Calculated properties

DFT (PBEsol) gives Sn2S (P63/mmc) an average volume per atom of 23.6 Å3/atom.

HSE06 hybrid DFT predicts that Ru4Ni5 (I4/mmm, no. 139) has an average volume per atom of 11.8 Å3/atom.

DFT (PBEsol) gives Sr2Ca2Sb2S (I4/mmm, no. 139) an average volume per atom of 32.0 Å3/atom.

MACE-MPA-0 (machine-learned potential) predicts that Zr2TiV6Mn3 (Immm, no. 71) (+0.5% [001] uniaxial strain) has an average volume per atom of 14.3 Å3/atom.

r2SCAN+D3(BJ) predicts that BiAs5Se6Te3 (P3m1, no. 156) has an average volume per atom of 25.4 Å3/atom.

r2SCAN meta-GGA predicts that CsAgPtF6 (P312) has an average volume per atom of 21.1 Å3/atom.

rVV10 predicts that C8H8I4 (P21/c) (+3% uniaxial strain along [010]) has an average volume per atom of 15.3 Å3/atom.

MACE-MPA-0 (machine-learned potential) gives niobium(V) oxide (Pmma, no. 51) (-1% biaxial strain parallel to (001)) an average volume per atom of 13.0 Å3/atom. Measurements on unstrained Nb2O5 (C2/c) find a volume of 11.91 Å³/atom (diffraction).

r2SCAN meta-GGA predicts that MgLaScO4 (Aem2, no. 39) has an average volume per atom of 12.6 Å3/atom.

mBEEF predicts that Rh3Tl4 (R-3m, no. 166) has an average volume per atom of 19.5 Å3/atom.

PET-MAD-S 1.6 (machine-learned potential) gives Ru4PdGa5 (P4/mmm, no. 123) an average volume per atom of 13.6 Å3/atom.

DFT (PBEsol) gives BaPtTeSe6 (P312, no. 149) an average volume per atom of 29.6 Å3/atom.

DFT (PBEsol) predicts that TiCoSi (P-62m) has an average volume per atom of 12.6 Å3/atom.

PET-OMat-S (machine-learned potential) gives HfPdMn (I4mm, no. 107) an average volume per atom of 16.7 Å3/atom.

r2SCAN meta-GGA gives LuGa2Al2 (I4/mmm, no. 139) (+2% biaxial strain parallel to (001)) an average volume per atom of 18.7 Å3/atom.

DFT (PBEsol) predicts that Sb4Te3 (R-3m, no. 166) (-4.5% [11-20] uniaxial strain) (remark: doubtful: it relaxed to a cell whose proportions differ from the given one's by over 8%) has an average volume per atom of 30.5 Å3/atom.